DFT results

| Crystal | Symmetry | System | Method | Remark | Result | lab value |
|---|---|---|---|---|---|---|
| tetragonal Ni$_5$Pt$_4$Fe$_2$Mn | P4mm | - | PBE | - | density of states within about 0.4 eV of the Fermi level 0.858 states/eV per atom; spin polarisation near the Fermi level -33.45 %; largest spin moment on one atom 3.364 μB | - |
| orthorhombic PtIrSi$_2$ | Pmm2 | cell parameters taken from IrNiSi$_2$ | PBE | - | density of states within about 0.4 eV of the Fermi level 0.271 states/eV per atom | - |
| Ba2LaCu3O7 | Pmmm | -1.6% biaxial strain in the (001) plane | PBEsol | doubtful | density of states within about 0.4 eV of the Fermi level 0.328 states/eV per atom | - |
| orthorhombic VTiW$_2$O$_8$ | Pmmm | ε$_{biax}$ = -3% in the (001) plane | SCAN | doubtful | density of states within about 0.4 eV of the Fermi level 0.529 states/eV per atom | - |
| tetragonal SiNbTa$_2$O$_8$ | P$\bar{4}$m2 | - | PBE | doubtful | density of states within about 0.4 eV of the Fermi level 0.642 states/eV per atom | - |
| monoclinic Cd$_3$S$_2$Te | C2/m | under +0.75% shear between [010] and [100] | LAK | - | density of states within about 0.4 eV of the Fermi level 0.082 states/eV per atom | - |
| orthorhombic Al$_5$Cu | Pmmn | - | LDA | - | density of states within about 0.4 eV of the Fermi level 0.394 states/eV per atom | - |
| orthorhombic RuCa$_2$O$_4$ | Cmce | - | PBEsol | - | density of states within about 0.4 eV of the Fermi level 0.413 states/eV per atom; spin polarisation near the Fermi level -11.81 %; largest spin moment on one atom 0.816 μB | RuCa2O4 (S-Pbca (insulating)): ordered moment 1.3 μB (for Ru, neutron powder diffraction) |